Computed values

Ba4Cd2Bi3As in Cm
functional: r2SCAN
ρ: 6.373 g/cc
average nearest-neighbour interatomic distance: 3.118 Å
a-axis length: 18.19 Å
lattice parameter b: 4.912 Å
c-axis length: 8.607 Å
cell angle beta (conventional cell): 90.49 °

ordered NaBr0.25Cl0.75 in Amm2
functional: HSE06
E_f: -1.8 eV/atom

SO2Cl2 (sulphuryl chloride) in Fdd2, at 6 GPa
functional: DD-r²SCANH
computed Eg (direct): 7.320 eV

ScGaAl2N4 in P4mm
functional: PBEsol
remark: doubtful
mean clamped-ion dielectric constant: 9.641
lattice thermal conductivity at room temperature, averaged over x, y and z: 7.985 W m⁻¹ K⁻¹
lattice thermal conductivity κ⊥ (normal to c) at room temperature: 9.011 W m⁻¹ K⁻¹
lattice contribution to the c-axis thermal conductivity at room temperature: 5.932 W m⁻¹ K⁻¹
average lattice thermal conductivity of the isotopically pure crystal at room temperature: 7.996 W m⁻¹ K⁻¹
mean long-wavelength refractive index: 3.105

Ca2Pd4SiGeAs2 in Amm2
functional: PBEsol
a-axis length: 6.027 Å
lattice parameter b: 5.966 Å
c-axis length: 10.03 Å
ρ: 6.966 g/cc
average nearest-neighbour interatomic distance: 2.562 Å

Al3Tl2P3S3 in Pm
functional: r²SCAN+SOC
remark: doubtful
electron effective mass m*: 0.28 m0

AgLaTe2 in R-3m
functional: optB88-vdW
computed Eg (direct): 1.642 eV

Be2PN3 in Cmc21
functional: vdW-DF3-opt2
mh* (harmonic average over directions): 0.987 m0

Gd2La2ON3 in Pm
functional: r2SCAN
remark: without LO-TO splitting
top zone-centre optical mode: 485 cm⁻¹

LiZnP (lithium zinc phosphide) in F-43m
functional: rSCAN
average volume per atom: 15 Å^3/atom
experimental value: volume 16.08 Å³/atom (diffraction)

MgGa2Se4 in P-42m
functional: r2SCAN
remark: without LO-TO splitting
top zone-centre optical mode: 300 cm⁻¹

Be3CdSe2Te2 in R3m
functional: PET-MAD-S 1.6 (machine-learned potential)
elastic stiffness c44: 27.51 GPa
ν (Hill average): 0.259
longitudinal wave velocity of the polycrystalline aggregate: 4.415 km/s
polycrystalline transverse sound velocity: 2.519 km/s
θD^el: 294.5 K

NbAs (niobium monoarsenide) in I41md, -2.4% biaxial strain in the (100) plane
functional: HSE06
computed Eg: 0.0 eV
experimental value: unstrained NbAs (I41md): band gap 0 eV (metallic, no gap)

ordered Zr0.75Ti0.25Se2 in Cm
functional: MACE-MPA-0 (machine-learned potential)
G_VRH: 21.54 GPa
aggregate Young's modulus Y (VRH): 56.24 GPa
max. Γ phonon freq. (computed cell): 209.6 cm⁻¹
ν (Hill average): 0.306
longitudinal wave velocity of the polycrystalline aggregate: 3.694 km/s
polycrystalline transverse sound velocity: 1.954 km/s

Mg2ZrTiO6 in C2/m
functional: HSE06
average volume per atom: 11 Å^3/atom

Ba2RuCuN in P4/mmm
functional: PBEsol
elastic stiffness c33: 309.9 GPa
elastic stiffness c44: 15.23 GPa
ν (Hill average): 0.296
longitudinal wave velocity of the polycrystalline aggregate: 4.067 km/s
polycrystalline transverse sound velocity: 2.189 km/s
θD^el: 253.2 K